* Ti4Cr2C3N3 in P3m1: HSE03 maximum spin magnetic moment on a single atom 2.542 μB
* Rb3CrH6 in Fm-3m: r2SCAN maximum spin magnetic moment on a single atom 2.340 μB
* Fe3Co3Pt in I4mm: PBEsol (remark: doubtful: the cells may differ in a second way, such as a distortion that only some of them made, so their differences needn't come from the stated change) maximum spin magnetic moment on a single atom 2.799 μB
* Ba3PbV2O8 in Amm2: HSE06 maximum spin magnetic moment on a single atom 0.870 μB
* Ba3LaRu2O9 in P63/mmc: HSE03 maximum spin magnetic moment on a single atom 0.900 μB; vs measured: ordered moment = 1.4 μB (6-layer polytype, for Ru, 1.6 K, neutron powder diffraction)
* MnRuSe2 in P-4m2: HSE06+D3(BJ) (remark: doubtful) maximum spin magnetic moment on a single atom 3.842 μB
* BaPbFeNbO6 in F-43m: HSE06 maximum spin magnetic moment on a single atom 4.234 μB, alloy formation enthalpy from the Fm-3m parent compounds Ba2FeNbO6 and Pb2FeNbO6 0.559 meV atom⁻¹
* VSe2 in R3m, sheet, 3-layer: r2SCAN+D3(BJ) maximum spin magnetic moment on a single atom 1.109 μB
* (11-20) CsCoF3 surface in P63/mmc, film thickness 9.3 Å: r2SCAN maximum spin magnetic moment on a single atom 2.678 μB
* TiMnO4 in I-4m2: PBEsol+SOC maximum spin magnetic moment on a single atom 2.698 μB, maximum absolute site-resolved orbital moment m_orb 0.021 μB
* BaCo2F6 in P-31m: AM05 maximum spin magnetic moment on a single atom 2.661 μB
* Mn2CoAl in F-43m: GAM maximum spin magnetic moment on a single atom 3.581 μB
* ilmenite NiTiO3: LDA (remark: not the ground state) maximum spin magnetic moment on a single atom 1.485 μB; vs measured: ordered moment = 2.2 μB (trigonal, for Ni, 4.2 K)
* Fr3MnO4 in Imm2: r2SCAN+rVV10 maximum spin magnetic moment on a single atom 1.556 μB
* (1 1 0) RbKMnF6 surface in F-43m, film thickness 5.9 Å: vdW-DF-C09 maximum spin magnetic moment on a single atom 2.595 μB
* Ba2Mg2Sb2O in P63/mmc, V_Sb⁰ center, supercell of 42 atoms: TASK maximum spin magnetic moment on a single atom 0.028 μB
* (0 1 0) CaIrO4 surface in P21/c, film thickness 10.3 Å: r2SCAN (remark: doubtful) maximum spin magnetic moment on a single atom 0.808 μB, density of states within about 0.2 eV of the Fermi energy 0.619 states/eV per atom, spin polarisation of the electronic states near the Fermi level -4.26 %
* perovskite CuSeO3 in Pnma: PBEsol+D3(BJ) maximum spin magnetic moment on a single atom 0.590 μB; vs measured: CuSeO3 (monoclinic, P21/c): ordered moment = 0.73 μB (for Cu, 1.5 K, neutron diffraction)
* In6TiGa11Sb18 in P1: optPBE-vdW (remark: doubtful: the moment doesn't fit the electron count, so bands are partly filled on this k-mesh) maximum spin magnetic moment on a single atom 0.652 μB
* (1 1 0) Cs2AgFeCl6 surface in Fm-3m, film thickness 7.1 Å: AM05 (remark: not the ground state) maximum spin magnetic moment on a single atom 3.855 μB
* (11-20) La2ZnVO6 surface in R-3, film thickness 5.6 Å: LDA maximum spin magnetic moment on a single atom 0.994 μB
* Li4NpO5 in I4/m: PBEsol maximum spin magnetic moment on a single atom 0.907 μB
* (1 0 0) UPd2Ge2 surface in I4/mmm, film thickness 4.1 Å: LDA (remark: not the ground state; doubtful: the result may have an error that comes from the set-up or the analysis) maximum spin magnetic moment on a single atom 2.216 μB
* MgVO2 in C2/m: vdW-DF-C09 maximum spin magnetic moment on a single atom 2.165 μB